Calculated properties

formula & symmetry & system & experiment & functional & remark & result \\
\hline
monoclinic Eu₂LiSi₃ & C2/m, No. 12 & - & - & PBE+U & - & lattice constant a 15.47 Å; lattice constant b 4.618 Å; lattice constant c 7.832 Å; β of the conventional cell 104.4 ° \\
CdZnO2 & R3m & +1% biaxial strain in the (11-20) plane & - & PBE & without LO-TO splitting & top optical phonon 505 cm⁻¹ \\
rhombohedral NaH₆TeO₆F & R3, No. 146 & - & - & HSEsol & - & calculated band gap 5.19 eV \\
rhombohedral Ga₅InP₆ & R3, No. 146 & - & - & HSE06@PBE & - & calculated band gap 2.02 eV \\
tetragonal TiO₂ & P4₁2₁2, No. 92 & P = 4.5 GPa & TiO2 (phase not stated) at ambient pressure: band gap = 3.2 eV (pure) & PW91 & - & calculated band gap 3.47 eV \\
CdPbSSe & R3m & +1.5% biaxial strain in the (11-20) plane, other dimensions held & - & PBEsol & - & mean distance to the nearest neighbour 2.833 Å; shortest distance from Pb to its first shell of neighbours 2.991 Å; longest distance from Pb to its first shell of neighbours 3.035 Å \\
CaZnSn2 & P4/mmm & - & - & optB88-vdW & - & density of states within about 0.2 eV of the Fermi level 0.452 states/eV per atom \\
cristobalite-type AlPO4 & I-4 & - & AlPO4 (phase not stated): optical gap = 8.1 eV & GLLB-SC & - & calculated band gap 10.15 eV \\
YAl2N3 & C2/c & - & - & r2SCAN & - & mean distance from the Al site to its 6 nearest neighbours 2.180 Å \\
cubic ordered CdTe₀.₇₅Se₀.₂₅ & P4̄3m, No. 215 & with the lattice vectors of Hg₄Te₃Se & - & revTPSS & - & calculated smallest direct gap 0.719 eV \\
In2AlN3 & Immm & on the lattice of Sc2AlN3 & - & PET-MAD-S 1.6 (machine-learned potential) & - & bulk modulus 303 GPa \\
triclinic W₂MnCsO₈ & P1̄, No. 2 & - & - & r2SCAN & - & net moment 0.00 μB per atom \\
Ti2TaMoAl12 & P4/mmm & - & - & r2SCAN & - & density of states within about 0.4 eV of the Fermi level 0.285 states/eV per atom \\
orthorhombic Ni₆PtFe & Pmm2, No. 25 & under biaxial strain of -1.5% in the (001) plane & - & PBE & - & volume 11.5 Å³ per atom \\
orthorhombic Si₂GeO₆ & C222, No. 21 & under biaxial strain of -1% in the (001) plane & - & rigid-ion Morse (force field) & - & energy relative to the unstrained cell 1.226 meV/atom; mean in-plane stress, positive in tension -1.323 GPa \\
orthorhombic NaSi₂N₃ & Cmc2₁, No. 36 & uniaxial strain ε = -2.4% along [010] & NaSi2N3 (Cmc21): a = 9.468, b = 5.502, c = 4.878 Å (293 K, powder X-ray diffraction, on the paper's own axes) & PBEsol & - & lattice constant a 9.557 Å; lattice constant b 5.371 Å; lattice constant c 4.905 Å; density 3.197 g/cm³; mean distance to the nearest neighbour 1.821 Å; shortest distance from Si to its first shell of neighbours 1.683 Å \\